Computed values

Formula  Space group  System  Method  Remark  Result  expt.
Be2 Nb1  P63/mmc  -  r2SCAN+rVV10  -  ρ 5.33 g/cm3; energy relative to competing phases 17 meV per atom; crystal binding energy relative to isolated atoms 5.06 eV atom⁻¹; total density of states (TDOS) at EF 0.45 per eV per atom  Be2 Nb1 (Fd-3m): density = 5.279 g/cm³ (X-ray density)
popovite (Cu5O2(AsO4)2)  -  -  Boltzmann equation in r2SCAN+U  without scattering by spins  lattice thermal conductivity anisotropy κ_max/κ_min at 300 K (r2SCAN+U, BTE) 2.00; minimum over directions of the lattice thermal conductivity κl at 300 K from Boltzmann transport using r2SCAN with a Hubbard U correction 1.31 W/(m·K); orientation-averaged phonon thermal conductivity at T = 300 K from r²SCAN+U Boltzmann transport calculations 1.88 W/(m·K); orientationally averaged lattice contribution to the thermal conductivity for a crystallite size of 50 nm at 300 K (DFT+U, r2SCAN functional) 1.5 W/(m·K)  -
trigonal yttrium oxysulphide  -  -  DFT-HSE06  -  computed band-gap energy 4.15 eV  band gap = 4.6 eV
chalcopyrite magnesium silicon arsenide  I-42d  -  derived from AMSET without the carriers' screening of phonons (r2SCAN's bands fitted to HSE06's, with spin-orbit coupling), and from the phonons' Boltzmann equation (r2SCAN)  -  p-type zT_max at 600 K with κ_lat extrapolated from 300 K 0.102  -
Cu1 Ir4  R-3m  -  DFT-r2SCAN  -  heat of formation 0.03 eV atom⁻¹  -
Na1 S3 Sc2  C2/m  spin-orbit: if heavy  DFT-r2SCAN  -  α²F-weighted log-average phonon energy from r2SCAN, including any correction for SOC 22.8 meV; λ⟨ω²⟩ (r2SCAN, with any SOC correction) 221 meV²  -
Cu3 La3 Sb4  I-43d  -  DFT-r2SCAN  -  ρ 7.52 g/cm3; energy relative to competing phases -5 meV per atom; crystal binding energy relative to isolated atoms 4.32 eV atom⁻¹  -
Ge3 Sc1 Te6  P21/m  -  r2SCAN+rVV10  without scattering by electrons; metallic, and in good metals electrons carry most of the heat; the lattice part leaves out scattering by electrons, so may be too high  lattice contribution to the thermal conductivity at 300 K (directional average, single isotope per element, r2SCAN + BTE) 0.83 W/(m·K); κL along the highest-κ direction at 300 K (r2SCAN, BTE) 1.71 W/(m·K)  -
CaMg14ZnO16  I4/mmm  -  DFT-r2SCAN  -  κL along the highest-κ direction at 300 K (r2SCAN, BTE) 17.29 W/(m·K)  -
P1 Rh1 Sr1  P21/c  -  r2SCAN+rVV10  -  magnetic moment per atom 0.00 μ_B/atom  -
Sr2AgIn3  Cm  -  DFT-r2SCAN  -  a* − b* -6.9  -
Cu4 Y1 Zn8(110) surface  I4/mmm  -  DFT-r2SCAN  -  WF 4.10 eV  -
Au1 La1 O3  P21/c  -  DFT-r2SCAN  -  ρ 8.46 g/cm3; energy relative to competing phases 73 meV per atom; crystal binding energy relative to isolated atoms 5.19 eV atom⁻¹  -
Fe3GaSi2  P4/mmm  (001) surface, no spin  DFT-r2SCAN  -  WF 4.38 eV  -
Mg3 O12 Si4  Cc  -  DD-r2SCANH  -  bandgap difference (lowest direct − fundamental, DD-r2SCANH) 0.00 eV  -
RbPtAg  Pc  -  DFT-r2SCAN  with spin-orbit coupling  energy relative to competing phases 59 meV per atom  -
Na8BeAl4Si7O24Cl2  P-4  -  DFT-r2SCAN  -  incompressibility 26 GPa  -
Cr1 Fe1 Mg1 O4  P4122  temperature: 300  DFT-HSE06  -  fraction of the scattering of heat-carrying phonons arising from four-phonon (4ph) processes in an HSE06 Boltzmann transport calculation at 300 K 2.1 %; phonon mean free path at 50% cumulative lattice thermal conductivity at 300 K (BTE, HSE06) 154.9 nm  -
Mg5SeS4  R-3m  temperature: 900, bands: hse06, doping: 19  Boltzmann transport at a constant relaxation time (r2SCAN's bands fitted to HSE06's, with spin-orbit coupling)  -  p-type Seebeck coefficient S (10¹⁹ cm⁻³, 900 K, CRTA) 382 μV/K; hole conductivity effective mass at 900 K and a carrier concentration of 10¹⁹ cm⁻³ 1.01 m_e; Nv*K* for 10¹⁹ holes/cm³ at T = 900 K 0.5; p-type PF_max (900 K, τ = 10 fs) 14.9 μW/(cm K²); maximum p-type power factor along the best axis at 900 K (τ = 10 fs) 22.1 μW/(cm K²); ratio of the maximum p-type power factor along the best axis to the worst-axis power factor at the same carrier concentration and 900 K 18.6  -
Co1 P1 Ta1  Pnma  -  DFT-r2SCAN  -  largest atomic magnetic moment 0.71 μB; spontaneous magnetization 0.23 T; magnitude of the spin polarisation of the Fermi-level density of states 13 %; energy gain of the FM state over the most stable alternative spin configuration 16 meV per magnetic atom  -
CeRu4As12  Im-3  -  Boltzmann equation in r2SCAN  without scattering by electrons or spins; metallic, and in good metals electrons carry most of the heat; the lattice part leaves out scattering by electrons, so may be too high  ratio of maximum to minimum directional lattice thermal conductivity at 300 K from the Boltzmann transport equation with the r2SCAN functional 1.00; lowest directional κL at 300 K (r2SCAN, phonon BTE) 6.58 W/(m·K); r²SCAN-calculated mean κph at 300 K 6.58 W/(m·K)  -
CdZnGe2As4  I-4  -  r2SCAN+rVV10  -  magnetic moment per atom 0.00 μ_B/atom  -
TaW2C2  R-3m  -  DFT-r2SCAN  -  heat of formation -0.23 eV atom⁻¹  -
Ag1 Ge1 P3 Si1  Cc  -  r2SCAN+rVV10  -  magnetic moment per atom 0.00 μ_B/atom  -
Al2 S1 Zr4  C2/m  -  r2SCAN+rVV10, for the best-conducting or the mean polarisation  above a zero of ε1 at 1.41 eV that is too damped to count  lowest plasmon energy (best-conducting or mean polarization) 16.80 eV  -
Sr2Ga2S5  Pbca  -  HSE06, with r2SCAN's spin-orbit correction  -  computed photodiode band gap 3.76 eV  -
rutile TiO2  P42/mnm  wavelength: 589  HSE06 with independent particles  -  HSE06 absorption coefficient at 589 nm 0 per μm; HSE06 high-frequency dielectric constant in the independent-particle approximation 5.47; Abbe number from the HSE06 band structure 17.8  electronic permittivity = 7 (rutile)
alpha-TiAu  -  -  DFT-r2SCAN  -  heat of formation -0.47 eV atom⁻¹  -
1T-platinum(IV) sulfide  P-3m1  -  PBEsol, with HSE06's band energies  -  electron weighted mobility μw (mobility × DOS mass^(3/2)) 720 cm² V⁻¹ s⁻¹; c-axis electron mobility (tetragonal, trigonal or hexagonal) 380 cm² V⁻¹ s⁻¹  -
Ba2 Cr2 O13 Ti4  C2/m  -  r2SCAN+U  -  ρ 4.89 g/cm3; energy relative to competing phases 1 meV per atom  -
sodium manganese trichloride  R-3  temperature: 300  Boltzmann equation in the hybrid HSE06  -  mean frequency-normalised phonon linewidth at 300 K from HSE06 Boltzmann transport 6.70 %; relative weight of the Wigner coherence term in κ_lat at 300 K (BTE with the HSE06 hybrid functional) 27.00 %  -
K2CuP  Cmcm  -  DFT-r2SCAN  -  cell volume per atom 26.0 Å3/atom  -